Simulation summary

## LaGa3 (space group C2/m), (010) surface, 10.6 Å film
HSE06 results
density of states within about 0.2 eV of the Fermi energy: 0.304 states/eV per atom

## tetragonal YCu<sub>4</sub> (space group I4/mmm), Lu<sub>Y</sub> center, 25% Lu doping
r²SCAN+SOC results
density of states within about 0.4 eV of the Fermi energy: 0.428 states/eV per atom

## orthorhombic V<sub>5</sub>Cr (space group Cmmm)
HSE06 results
remark: doubtful: it includes the strain energy of another functional's geometry
formation energy: 0.13 eV atom⁻¹

## monoclinic La<sub>2</sub>CrO<sub>6</sub> (space group C2/c)
SevenNet-l3i5 (machine-learned potential) results
V/N: 14.5 Å^3/atom
measured: volume 14.26 Å³/atom (diffraction)

## D03 Fe<sub>3</sub>Al
LDA (VWN) results
density of states within about 0.4 eV of the Fermi energy: 1.105 states/eV per atom
degree of spin polarisation around E<sub>F</sub>: -25.78 %
highest spin moment of any atom: 2.392 μ_B
measured: ordered moment 1.5 μB (for Fe)

## TiTa3V8 (space group P3m1), neutral V-on-Ta antisite (next to 3 Ta, 1 Ti and 12 V), 36-atom cell, from the pure elements
PBEsol results
E<sub>form</sub>: 0.75 eV

## orthorhombic RuWO<sub>5</sub> (space group Amm2)
r2SCAN results
density of states within about 0.2 eV of the Fermi energy: 0.234 states/eV per atom

## monoclinic HfZrFe<sub>2</sub>Cu (space group Cc)
r2SCAN results
V/N: 15.2 Å^3/atom

## hexagonal Sc<sub>3</sub>RhGa<sub>3</sub>Si<sub>2</sub> (space group P-62m), (10-10) surface plane, 17.0 Å thin film
r2SCAN results
average nearest-neighbor distance: 2.590 Å
distance between the top and bottom atomic planes of the slab: 15.78 Å
smallest interatomic separation: 2.507 Å

## monoclinic Mg<sub>2</sub>Cd<sub>4</sub>S<sub>5</sub>Se (space group Cm), neutral Vac<sub>S</sub> center (site 3 of 5), 36-atom host supercell
HSE06 results
computed maximum gap around the Fermi energy: 2.818 eV
computed gap between the highest occupied and lowest unoccupied levels: 2.818 eV

## LuFe4B (space group P6/mmm), P substituting for B, 1 in 6
PBEsol results
density of states within about 0.4 eV of the Fermi energy: 0.882 states/eV per atom
degree of spin polarisation around E<sub>F</sub>: -18.73 %
net spin magnetisation per cell: 40.29 μ_B
highest spin moment of any atom: 2.282 μ_B

## NbW3Mo2 (space group Imma), (110) surface, 8.1 Å film
optB88-vdW results
density of states within about 0.2 eV of the Fermi energy: 0.798 states/eV per atom

## MnNi3 (space group P63/mmc)
PBEsol results
total magnetic moment per atom: 1.12 μB/atom
measured: Ni0.75Mn0.25 (Pm-3m): saturation moment per atom 1.02 μB (atomically ordered)

## triclinic Y<sub>2</sub>Sc<sub>4</sub>AsS<sub>5</sub> (space group P1)
PET-MAD-S 1.6 (machine-learned potential) results
v<sub>t</sub> (polycrystal): 3.501 km/s
Debye temperature (elastic): 431.5 K

## tetragonal Cu<sub>3</sub>PS<sub>4</sub> (space group I-42m)
MVS results
median optical transition energy: 4.739 eV

## tetragonal Sr<sub>2</sub>Mg<sub>2</sub>SiGe (space group P4mm), Pb<sub>Mg</sub> center, substituted fraction x = 1/8
r2SCAN results
density of states within about 0.4 eV of the Fermi energy: 0.234 states/eV per atom

## monoclinic NbV<sub>3</sub>N<sub>5</sub> (space group Cm)
r2SCAN results
computed E<sub>gap</sub>: 0.00 eV

## trigonal TiSnS<sub>4</sub> (space group P-3m1)
LDA results
computed maximum gap around the Fermi energy: 0.248 eV
computed gap between the highest occupied and lowest unoccupied levels: 0.248 eV

## monoclinic Ti<sub>6</sub>C<sub>2</sub>NO<sub>3</sub> (space group C2/m), neutral Vac<sub>Ti</sub> center (site 2 of 2), 36-atom host supercell
r2SCAN results
average outward breathing displacement of the defect's nearest neighbours: 0.079 Å
maximum displacement of a host atom from its unrelaxed position: 0.145 Å

## monoclinic IrBiSb (space group P2<sub>1</sub>/c)
TASK results
remark: doubtful: the gap is so narrow that the bands may be crossed or inverted
computed E<sub>gap</sub>: 0.09 eV

## orthorhombic In<sub>3</sub>Se<sub>2</sub> (space group Fdd2)
PBEsol results
remark: without LO-TO splitting
ω<sub>max</sub>(Γ): 155 1/cm

## orthorhombic Nb<sub>3</sub>VAu<sub>2</sub> (space group Amm2)
PBEsol results
density of states within about 0.4 eV of the Fermi energy: 0.713 states/eV per atom
Voigt–Reuss–Hill shear modulus: 60.79 GPa
Hill Young's modulus E<sub>H</sub>: 165.1 GPa
maximum zone-centre vibrational frequency of the computational cell: 258.1 1/cm
alloy formation enthalpy from the Fmmm parent compounds Nb<sub>2</sub>Au and V<sub>2</sub>Au: 19.35 meV atom⁻¹
Poisson's ratio (Voigt–Reuss–Hill average): 0.358

## Sc6GeTe4S (space group C2/m)
r²SCAN+SOC results
remark: doubtful: it includes the strain energy of another functional's geometry
alloy formation enthalpy from the C2/m parent compounds Sc<sub>6</sub>GeS<sub>5</sub> and Sc<sub>6</sub>GeTe<sub>5</sub>: 32.38 meV atom⁻¹

## NaAcPo2 (space group R-3m)
optPBE-vdW results
hole conductivity effective mass (directional harmonic mean): 0.746 m_e